Task: estimate the DFT-LDA result for Pb$_{3}$Sn$_{2}$SeTe$_{4}$ [I4mm, tetragonal].
Answer: V/N 30.7 A^3/atom

Task: estimate the DFT (PBEsol) result for Zr$_{7}$Au [P4/mmm, tetragonal].
Answer: V/N 21.0 A^3/atom

Q: What does r2SCAN meta-GGA give for K$_{2}$Li$_{2}$TiSe$_{4}$ [C222, orthorhombic]?
A: The V/N is 27.2 A^3/atom.

Q: What does HSE12s give for BaMg$_{2}$Zn$_{2}$ [Cmmm, orthorhombic]?
A: The V/N is 26.5 A^3/atom.

Task: estimate the BEEF-vdW result for Mg3ZnTe4 [Cm].
Answer: V/N 33.8 A^3/atom

Task: estimate the PET-MAD-S 1.6 (machine-learned potential) result for Cu$_{2}$Ag$_{2}$Al [I4/mmm, tetragonal].
Answer: V/N 14.4 A^3/atom

Q: What does DFT (PBEsol) give for ZrTiMnPd [P4mm] (remark: doubtful: it relaxed to a cell whose proportions differ from the given one's by over 8%)?
A: The V/N is 15.3 A^3/atom.

Experimentally, unstrained ZrGeO4 (I41/a) has a volume of 10.41 Å³/atom (diffraction).
Q: What does HSE06 hybrid DFT give for scheelite zirconium germanate (biaxial ε$_{∥}$ = -1.6%, (100) plane)?
A: The V/N is 10.2 A^3/atom.